Computed values

Within r2SCAN meta-GGA, wurtzite cadmium selenide [P6_3mc] is found to have a volume of 28.9 Å³ per atom. In the lab, CdSe (P63mc) shows a volume of 28.05 Å³/atom (diffraction).
Mg2AgInS4 [I-42m] was studied in DFT (PBEsol), where its volume equals 23.2 Å³ per atom.
Within PET-MAD-S 1.6 (machine-learned potential), Cs4KF5 [I4] is found to have a volume of 25.5 Å³ per atom.
MgYIr2Ga2 [P-3m1] (-1% biaxial strain in the (0001) plane) was studied in SCAN+rVV10, where its volume equals 17.0 Å³ per atom.
Within DFT (PBEsol), Fe4Ni5 [I4/mmm] is found to have a volume of 10.8 Å³ per atom.
Within DFT (PBEsol), CsRbLi2Sn2S4 [Cm] is found to have a volume of 27.2 Å³ per atom.
Cd2Hg3S3Se2 [Imm2] (-2.4% biaxial strain in the (001) plane) was studied in DFT (PBEsol), where its volume equals 26.1 Å³ per atom.
CaSnTe2 [R-3m] was studied in DFT (PBEsol), where its volume equals 31.7 Å³ per atom.
Within DFT (PBEsol), ScGaAl2N4 [Cmmm] (-0.75% uniaxial strain along [100]) is found to have a volume of 9.3 Å³ per atom.
Within MACE-MPA-0 (machine-learned potential), In5GaP4Sb2 [C222] (-0.5% uniaxial strain along [010]) is found to have a volume of 28.5 Å³ per atom.
Within HSE06 hybrid DFT, CrFePt2Pd2Cu2 [C222] (remark: not the ground state) is found to have a volume of 14.0 Å³ per atom.
In2NP [R3m] was studied in r2SCAN+SOC, where its volume equals 20.4 Å³ per atom.